1. delafossite YCuO2 (R-3m), (01-12) surface: r2SCAN meta-GGA surface formation energy 0.81 J/m2
2. orthorhombic lanthanum scandate (LaScO3) (#74), (121) face: r2SCAN meta-GGA surface formation energy 1.17 J/m2
3. ReO3-type uranyl oxide: r2SCAN meta-GGA volume per atom 17.7 Å³/atom [observed: volume 17.82 Å³/atom (diffraction)]
4. rhombohedral CuMg2O2Cl (#166): HSE06 hybrid DFT calculated E_g (direct) 4.25 eV
5. MgO: MgO with 3 N added, in charge state +1, structure 0f1e45: PBEsol energy referenced to the starting point 3.01 eV
6. tetragonal EuNi2Sb2 (#139): r2SCAN meta-GGA total magnetic moment per atom 0.00 μ_B/atom
7. monoclinic lithium metaarsenate (LiAsO3) (#15), (100) face: r²SCAN+rVV10 surface formation energy 0.58 J/m2
8. MgIn2O2Cl4 (C2/m), gap: HSE06, wavelength: 589, thickness: 500: r²SCAN with independent particles and HSE06's gap, at 589 nm real part of the refractive index at 589 nm (provided the direct gap exceeds the photon energy) 1.85, double refraction at 589 nm (if that is longer than the direct-gap wavelength) 0.059
9. trigonal Ac2SbI2 (#164): rev-vdW-DF2 total magnetic moment per atom 0.00 μ_B/atom
10. hexagonal thallium(I) orthoborate (Tl3BO3) (#176), H_{i}: r²SCAN+rVV10, against HSE06's band edges H_i donor level below the CBM 0.45 eV, E_A − E_V 1.61 eV, deepest defect level measured from the nearest band edge 0.45 eV
11. Zn5TeSe4 (R3m): DD-r²SCANH with spin-orbit coupling calculated band gap E_g 1.54 eV
12. rhombohedral Ti2CCl2 (#166): rev-vdW-DF2 total magnetic moment per atom 0.00 μ_B/atom